Calculated properties

According to SCAN, HfZr2SnO8 (Amm2) (+6.75% [001]/[100] shear strain) has a theoretical minimum direct band gap of 3.635 eV.
At the HSE06@PBE level, tetragonal barium carbide (I4/mmm) shows a theoretical minimum direct band gap of 3.388 eV.
According to HSE06@PBE, Sr6GaP5 (P63/mcm) has a theoretical minimum direct band gap of 1.749 eV.
According to HSE06@PBE, α-silicon nitride (P31c) (biaxial ε∥ = -2.4%, (10-10) plane) has a theoretical minimum direct band gap of 5.882 eV. Experimentally, unstrained Si3N4 (P31c) has an optical gap of 5.6 eV (powder, diffuse reflectance edge).
According to HSE06@PBE, Mg2SiO4 (Fd-3m) (-0.8% uniaxial strain along [110]) has a theoretical minimum direct band gap of 6.986 eV. In experiments on unstrained Mg2SiO4 (forsterite, Pnma), the band gap is 8.7 eV (300 K, normal-incidence specular reflectance).
At the HSE06@PBE level, corundum-type indium oxide (R-3c) shows a theoretical minimum direct band gap of 2.456 eV. When In2O3 (cubic, Ia-3) is measured, the band gap is 2.8 eV (direct).
At the HSE06@PBE level, InGaPAs (P3m1) (+0.75% uniaxial strain along [0001]) shows a theoretical minimum direct band gap of 0.981 eV.
According to optB88-vdW, B1 magnesium sulfide (+1.8% [001]/[110] shear strain) has a theoretical minimum direct band gap of 3.709 eV.